DFT results

CrNbTe4 [Cmmm]
functional: DFT-PBEsol
density ρ: 6.804 g/cm^3
mean nearest-neighbour (NN) spacing: 2.648 Å
unit cell dimension a: 9.139 Å
unit cell dimension b: 9.281 Å
mean distance between the tellurium site and the 3 closest atoms: 2.686 Å

GaGe2InTe5 [No. 156]
functional: rev-vdW-DF2
density ρ: 6.331 g/cm^3
mean nearest-neighbour (NN) spacing: 2.886 Å
unit cell dimension a: 4.194 Å
c lattice constant: 16.66 Å
mean distance between the gallium site and the 6 closest atoms: 2.950 Å

InN [P63/mmc]
functional: DFT-PBEsol
density ρ: 8.268 g/cm^3
mean nearest-neighbour (NN) spacing: 2.349 Å
unit cell dimension a: 3.255 Å
c lattice constant: 5.641 Å
smallest separation between any indium atom and another atom: 2.349 Å
experimental value: InN (wurtzite, P63mc): density = 6810 kg/m³ (300 K)

TlI-type silver(I) chloride [No. 63]
functional: DFT (r2SCAN)
density ρ: 5.829 g/cm^3
mean nearest-neighbour (NN) spacing: 2.733 Å
unit cell dimension a: 3.726 Å
unit cell dimension b: 11.11 Å
c lattice constant: 3.944 Å
smallest separation between any silver atom and another atom: 2.733 Å
experimental value: AgCl (cerargyrite, Fm-3m): density = 5.56 g/cm³ (given as specific gravity)

TiWGe2Si2 [No. 38]
functional: DFT (r2SCAN)
density ρ: 8.256 g/cm^3
mean nearest-neighbour (NN) spacing: 2.655 Å
unit cell dimension a: 4.621 Å
unit cell dimension b: 4.637 Å
c lattice constant: 8.132 Å
mean distance between the titanium site and the 10 closest atoms: 2.681 Å

Zr3NbN4 [No. 139]
functional: DFT (r2SCAN)
density ρ: 7.476 g/cm^3
mean nearest-neighbour (NN) spacing: 2.265 Å
unit cell dimension a: 4.533 Å
c lattice constant: 18.27 Å

GaBNP [No. 187]
functional: PBE+D3(BJ)
density ρ: 3.494 g/cm^3
mean nearest-neighbour (NN) spacing: 1.849 Å
unit cell dimension a: 3.202 Å
c lattice constant: 6.720 Å
mean distance between the gallium site and the 3 closest atoms: 1.849 Å

ordered Mo0.5W0.5S1.5Se0.5 [No. 156]
functional: PBE+D3(BJ)
density ρ: 7.021 g/cm^3
mean nearest-neighbour (NN) spacing: 2.426 Å
unit cell dimension a: 3.182 Å
c lattice constant: 24.55 Å
mean distance between the tungsten site and the 6 closest atoms: 2.440 Å

BaCaVO4 [No. 107]
functional: DFT (LDA)
density ρ: 5.427 g/cm^3
mean nearest-neighbour (NN) spacing: 2.075 Å
unit cell dimension a: 3.772 Å
c lattice constant: 12.57 Å
mean distance between the barium site and the 9 closest atoms: 2.675 Å

Sc6CoTe2 [No. 189]
functional: DFT-PBEsol
density ρ: 5.173 g/cm^3
mean nearest-neighbour (NN) spacing: 2.806 Å
unit cell dimension a: 7.652 Å
c lattice constant: 3.697 Å
mean distance between the cobalt site and the 6 closest atoms: 2.580 Å
experimental value: a = 7.718 Å (polycrystal, 295 K, powder X-ray diffraction)

TiVO3 [R3c]
functional: DFT-PBEsol
density ρ: 4.960 g/cm^3
mean nearest-neighbour (NN) spacing: 1.969 Å
unit cell dimension a: 4.927 Å
c lattice constant: 14.03 Å
mean distance between the titanium site and the 6 closest atoms: 2.014 Å

Cs2Zn3N2Se [No. 191]
functional: DFT-PBE
density ρ: 3.826 g/cm^3
mean nearest-neighbour (NN) spacing: 2.489 Å
unit cell dimension a: 6.325 Å
c lattice constant: 7.128 Å
mean distance between the selenium site and the 6 closest atoms: 3.652 Å